Benchmark for LiV3O6(TeO3)2 (P-1)

Volume. Calculations give 12.74 Å³/atom with DFT (r2SCAN). Measurements give 12.83 Å³/atom (120 K, diffraction).